How well do first-principles methods describe cubic perovskite SrTcO3?

### Néel temperature
| source | value | notes |
|---|---|---|
| expt. | 1023 K | - |
| r2SCAN linear response, Monte Carlo | 913 K | calculated |
| r2SCAN | 913 K | calculated |